Computed values

Pt-Al-Ga compound PtAl4Ga (space group #123) | PET-OMat-S (machine-learned potential) | elastic stiffness c44 56.38 GPa | Poisson's ratio ν_H in the Hill approximation 0.288 | polycrystalline longitudinal elastic wave velocity v_l 5.037 km/s | transverse elastic wave velocity in the polycrystal 2.746 km/s | Debye temperature from elastic wave velocities 348.1 K
Al2BGaP4 (space group #25) | RS-DDH | calculated minimum direct band gap 1.591 eV
Sc2NiAs (space group Amm2), -1% biaxial strain in the (001) plane | PET-OMat-S (machine-learned potential) | strain energy 2.337 meV per atom | average in-plane normal stress (+ tensile, − compressive) -2.081 GPa
SrPdSi3 (space group I4mm) | DFT-PBEsol | ρ(300 K) 18.8 μΩ·cm
Cu-Ta-Al compound CuTaAl6 (space group #123), with the lattice vectors of TiTaAl6 | DFT-PBEsol | mean density of states in a window of roughly ±0.2 eV centred on E_F 0.513 states/eV per atom
L12 Fe3Ga | r2SCAN+SOC | mean density of states in a window of roughly ±0.2 eV centred on E_F 0.402 states/eV per atom | largest atomic spin magnetic moment 2.552 μB | maximum on-site orbital magnetic moment (absolute value) 0.048 μB; vs experimental value: Fe3Ga (Fm-3m): ordered moment = 2.5 μB (for Fe)
C3GeSi6 (space group #160) | GFN1-xTB (tight binding) | arithmetic mean of the Voigt and Reuss shear moduli 59.89 GPa | E_VRH 153.7 GPa | elastic stiffness c11 186.1 GPa | elastic stiffness c12 63.84 GPa | elastic stiffness c13 76.97 GPa | elastic stiffness c33 275.1 GPa
TePBr (space group P3m1) | DFT (LDA) | bulk elastic modulus 37 GPa
Mo2IrRh (space group P4/mmm), +0.8% biaxial strain in the (001) plane | hybrid DFT (HSE06) | calculated band-gap energy 0.00 eV
Sc-Zr-Zn compound Sc2ZrZn (space group #123) | PET-MAD-S 1.6 (machine-learned potential) | bulk elastic modulus 65 GPa
hafnium niobium nitride (HfNbN2) (space group #187), superlattice period 3 + 3 | rVV10 | mean atomic volume 11.6 Å³/atom
Cd4SSe3 (space group #160), +2% (0001) biaxial strain | DFT-PBEsol | strain energy 5.922 meV per atom | average in-plane normal stress (+ tensile, − compressive) 1.724 GPa